SrNiP2O7 (P21/c): theory against experiment

### Volume
| source | value | notes |
|---|---|---|
| r²SCAN+U | 12.55 Å³/atom | calculated |
| lab | 12.49 Å³/atom | diffraction |